With MACE-MPA-0 (machine-learned potential), we obtain for GaAlS3 (space group Cm) an incompressibility of 71 GPa.
With PET-OMat-S (machine-learned potential), we obtain for rhombohedral Sc$_{2}$InGa$_{2}$N$_{5}$ (space group R$\bar{3}$m, no. 166) an incompressibility of 186 GPa.
Calculations on 2H-metallic silver with DFT-PBE yield an incompressibility of 91 GPa. In experiments on Ag (Fm-3m), the bulk modulus is 100.7 GPa (298 K, isothermal).
Calculations on InAlSe3 (space group R-3c) with MACE-MPA-0 (machine-learned potential) yield an incompressibility of 52 GPa.
With DFT-PBEsol, we obtain for Au (space group Fm-3m) an incompressibility of 176 GPa. Experiment gives it a bulk modulus of 173.5 GPa (single crystal, from literature single-crystal elastic constants).
With DFT-PBEsol, we obtain for cubic Laves phase yttrium dialuminide an incompressibility of 84 GPa. Measurements on YAl2 (Fd-3m) find a bulk modulus of 80 GPa.
Calculations on cubic Mn$_{2}$AgTe$_{4}$ (space group Fd$\bar{3}$m, no. 227) with PET-OMat-S (machine-learned potential) yield an incompressibility of 46 GPa.
With SevenNet-l3i5 (machine-learned potential), we obtain for tetragonal hafnium dioxide an incompressibility of 174 GPa. When HfO2 (PbCl2 type, Pnma) is measured, the bulk modulus is 340 GPa.
With SevenNet-l3i5 (machine-learned potential), we obtain for orthorhombic Ag$_{6}$GaSb (space group Pmm2, no. 25) an incompressibility of 80 GPa.
Calculations on TiCoRu3Si10 (space group R3m) with PET-OMat-S (machine-learned potential) yield an incompressibility of 148 GPa.
Calculations on trigonal MoNbN (space group P3m1, no. 156) with MACE-MPA-0 (machine-learned potential) yield an incompressibility of 256 GPa.
With SevenNet-l3i5 (machine-learned potential), we obtain for tetragonal MoHfCN (space group P4/mmm, no. 123) an incompressibility of 280 GPa.
With DFT-PBE, we obtain for 4H-Ge (space group P63/mmc) an incompressibility of 60 GPa. Experimentally, Ge (diamond, Fd-3m) has a bulk modulus of 74.9 GPa (0 K).
With GFN1-xTB (tight binding), we obtain for cubic Ga$_{4}$As$_{3}$N (space group P$\bar{4}$3m, no. 215) an incompressibility of 64 GPa.
Calculations on rhombohedral GdYPt$_{2}$Sb$_{2}$ (space group R3m, no. 160) with PET-OMat-S (machine-learned potential) yield an incompressibility of 97 GPa.
Calculations on trigonal PdNiSn$_{2}$ (space group P$\bar{3}$m1, no. 164) with SevenNet-0 (machine-learned potential) yield an incompressibility of 107 GPa.
With MACE-MPA-0 (machine-learned potential), we obtain for delafossite AuAlO$_{2}$ (space group R$\bar{3}$m, no. 166) an incompressibility of 165 GPa.
Calculations on LiNbO3-type magnesium titanium trioxide with rigid-ion Morse (force field) yield an incompressibility of 195 GPa. Experiment gives MgTiO3 (R-3) a bulk modulus of 161 GPa (single crystal, high-pressure single-crystal X-ray diffraction).
With DFT-PBEsol, we obtain for antifluorite Mg2Ge (space group Fm-3m) an incompressibility of 53 GPa. In the lab, it shows a bulk modulus of 54.6 GPa (single crystal, from measured single-crystal elastic constants).
With PET-MAD-S 1.6 (machine-learned potential), we obtain for rhombohedral dititanium nitride (space group R$\bar{3}$m, no. 166) an incompressibility of 167 GPa.
Calculations on hexagonal LiHgC$_{12}$ (space group P6/mmm, no. 191) with GFN1-xTB (tight binding) yield an incompressibility of 107 GPa.
Calculations on trigonal Cd$_{2}$SeTe (space group P3m1, no. 156) with DFT-PBE yield an incompressibility of 39 GPa.
Calculations on tetragonal lithium zinc orthophosphate (space group I$\bar{4}$, no. 82) with PET-OMat-S (machine-learned potential) yield an incompressibility of 62 GPa.
With DFT-PBE, we obtain for tetragonal SrCaSn$_{2}$O$_{6}$ (space group P4/mmm, no. 123) an incompressibility of 146 GPa.